Computed values

| Compound | Symmetry | Case | Method | Volume per atom [A^3/atom] | experiment |
|---|---|---|---|---|---|
| ordered Hf0.5Ti0.5Te2 | Imma, #74 | - | r2SCAN+D3(BJ) | 29.3 | - |
| In2AlN3 | Cm | - | PBEsol | 13.7 | - |
| ZrPdSi | P6_3mc, #186 | - | LDA | 16.4 | - |
| HfVSn2S8 | P3m1, #156 | +1% biaxial strain in the (0001) plane | rev-vdW-DF2 | 21.6 | - |
| W3Ti2Si2C7 | R3m, #160 | - | r2SCAN | 12.2 | - |
| CrRuFeGa | F-43m, #216 | - | SCAN | 12.6 | - |
| Rb2Se5 | C2/m, #12 | - | HSE06 | 32.3 | Rb2Se5 (P212121): volume 32.22 Å³/atom (diffraction) |
| AsTe | Fm-3m, #225 | -1% uniaxial strain along [001] | r2SCAN+D3(BJ) | 25.0 | - |
| CoCuAl2 | I4/mmm, #139 | -2% uniaxial strain along [110] | r2SCAN | 12.0 | - |
| RuNi2Al3 | P-3m1, #164 | -0.75% biaxial strain in the (11-20) plane | r2SCAN | 12.2 | - |
| C12H32N2S9 | C2 | - | rVV10 | 11.5 | - |
| In4BP2Sb3 | C2, #5 | - | PET-OMat-S (machine-learned potential) | 23.7 | - |
| Ir3AgCu2 | P3m1, #156 | +0.5% biaxial strain in the (10-10) plane | PBEsol | 13.8 | - |
| Li5PSe | P4/mmm | - | PBEsol | 14.9 | - |
| MnBr2Cl | Ama2, #40 | - | rVV10 | 26.1 | - |
| Ta4VWMn2 | P4/mmm, #123 | - | GAM | 15.4 | - |